Simulation summary

r2SCAN run on Hf3Hg2B5 (P-3m1, trigonal) finished: volume = 13 Å³/atom
r2SCAN+rVV10 run on η-AuSn4 (Ccce, orthorhombic) finished: formation enthalpy = 0.0 eV atom⁻¹; vs experiment: AuSn4 (η, Aea2): formation enthalpy -38.7 kJ/mol, or -0.0802 eV/atom (273 K)
HSE06 run on MnAl7Nb8O31F (Cm) finished: calculated band gap = 2.1 eV
r2SCAN run on Ca12Ga8Al3Si12AsN36 (P1, triclinic) finished: modulus of elasticity in shear = 85 GPa, Young's modulus (Y) = 218 GPa
r2SCAN+rVV10 run on Cs2AuH2 (I4/mmm, tetragonal) finished: ρ = 4.24 g/cm3, decomposition energy (negative if stable) = 53 meV atom⁻¹, cohesive energy Ec = 2.27 eV atom⁻¹, DOS at the Fermi level = 0.35 per eV per atom
HSE06 run on K3Sr2Ca2Bi3F20 (I4_1/amd, tetragonal) finished: calculated smallest direct gap = 6.05 eV
HSE06 run on Gd(C2H3O2)2(HCO2)·2H2O (P21/m) finished: calculated smallest direct gap = 6.89 eV
r2SCAN run on CaGeO3 (R-3, rhombohedral) finished: modulus of elasticity in shear = 71 GPa, Young's modulus (Y) = 185 GPa; vs experiment: CaGeO3 (Pnma): shear modulus 109.5 GPa (ultrasonic interferometry with synchrotron X-rays)
HSE06 run on Ca2Mg2ZrSi3O12 (I41/acd) finished: calculated band gap = 4.9 eV
r2SCAN+U, scaled to measurement run on SrBeF4 (I41/amd) finished: photoluminescence (PL) emission energy of divalent manganese from r2SCAN with a Hubbard U correction = 2.64 eV
r2SCAN run on Ge3B7As3N7(0001) surface (P3, trigonal) finished: E_surf = 0.0 J m-2
r2SCAN run on Re5B6 (P6_3/mmc, hexagonal) finished: ρ = 14.89 g/cm3, decomposition energy (negative if stable) = -2 meV atom⁻¹, cohesive energy Ec = 7.20 eV atom⁻¹, DOS at the Fermi level = 0.28 per eV per atom